formula; space group; case; functional; remark; result; expt.
K2PtC2; P-3m1, no. 164; +1.8% shear deformation between [11-20] and [1-100]; SCAN; -; computed band gap 0.90 eV; -
ZnSnN2; P3m1; -; DFT (PBE); -; volume 14.0 Å³ per atom; -
manganese monotelluride (MnTe); P63/mmc, no. 194; biaxial ε∥ = -0.5%, (0001) plane; DFT (PBEsol); doubtful; density of states within about 0.2 eV of the Fermi level 0.403 states/eV per atom; -
Rb2KAsF6; Fm-3m; +2.25% shear strain between [001] and [110]; MS2; doubtful; hole mass (harmonic mean over directions) 2.034 m_e; -
ordered AlAs0.5Sb0.5; R3m, no. 160; biaxial ε∥ = +2%, (11-20) plane; DFT (PBE); -; lowest optical phonon at the zone centre (negative if imaginary) 61.74 cm⁻¹; -
NbMoSSe3; P3m1, no. 156; biaxial ε∥ = -0.5%, (0001) plane; PBE+SOC; -; density of states within about 0.2 eV of the Fermi level 0.453 states/eV per atom; -
MoSeTe; P-6m2; P-6m2 order with 7% unlike pairs; rev-vdW-DF2; -; "density 7.327 g/cm³; mean distance to the nearest neighbour 2.624 Å; lattice constant a 3.417 Å; lattice constant c 27.12 Å"; -
B2 nickel monoaluminide; Pm-3m, no. 221; -; vdW-DF-cx; -; "density of states within about 0.2 eV of the Fermi level 0.410 states/eV per atom; mean Fermi velocity 7.099 10⁵ m/s"; -
chalcopyrite zinc germanium diarsenide; -; -3% strain along [001], no Poisson relaxation; CHGNet 0.3.0 (machine-learned potential); -; "energy relative to the unstrained cell 3.576 meV/atom; uniaxial stress, positive in tension -1.829 GPa"; -
gamma-gallium monoselenide; -; biaxially strained by +3% in the (0001) plane, cell otherwise fixed; PBE+D3(BJ); -; computed smallest direct gap 0.255 eV; unstrained GaSe (R3m): band gap = 2.0 eV
GaB5N3As3; Cm, no. 8; -; DFT (PBEsol); -; volume 10.5 Å³ per atom; -
RuCoIrNiSi8; Pmm2, no. 25; -; DFT (PBEsol); -; volume 13.8 Å³ per atom; -
potassium metaniobate (KNbO3); Pm-3m, no. 221; biaxial ε∥ = +2.25%, (001) plane; GW (G0W0@PBEsol); -; computed band gap 2.41 eV; -
AlB2Sb3; P3m1, no. 156; -; rVV10; -; density of states within about 0.4 eV of the Fermi level 0.361 states/eV per atom; -
HfTaC2; Cm; -; RPBE; -; density of states within about 0.4 eV of the Fermi level 0.255 states/eV per atom; -
Sr2RuNbO6; P4/mmm, no. 123; -; DFT-LDA; doubtful: it includes the strain energy of another functional's geometry; formation energy -2.77 eV per atom; -
Hf2W3N5; I4/mmm, no. 139; -; DFT (PBEsol); -; computed band gap 0.00 eV; -
HfTa2NbN4; Cmmm, no. 65; 4.5 GPa; DFT (PBE); -; density of states within about 0.2 eV of the Fermi level 0.378 states/eV per atom; -
D019 V3Sn; P63/mmc, no. 194; -; SevenNet-0 (machine-learned potential); -; volume 15.6 Å³ per atom; volume = 15.99 Å³/atom (diffraction)
LiZn3SbO6; R-3c, no. 167; -; DFT (r2SCAN); doubtful: it includes the strain energy of another functional's geometry; formation energy -1.62 eV per atom; -
ZrTiSnSe6; -; sheet, +1.2% biaxial strain in its plane; hybrid DFT (HSE06); -; ionization potential 6.31 eV; -
Ca2Cu2VO5; Cmmm, no. 65; -; DFT (r2SCAN); -; computed gap between filled and empty bands at the mesh's k-points, which can be wider than the band gap (0 if under 0.1 eV) 0.00 eV; -
IrPtAl2; P4/mmm, no. 123; biaxial ε∥ = +2%, (001) plane; SevenNet-0 (machine-learned potential); without LO-TO splitting; highest zone-center phonon frequency 383 cm⁻¹; -
PtMn2; Immm, no. 71; -; PET-OMat-S (machine-learned potential); not the ground state; bulk modulus 180 GPa; -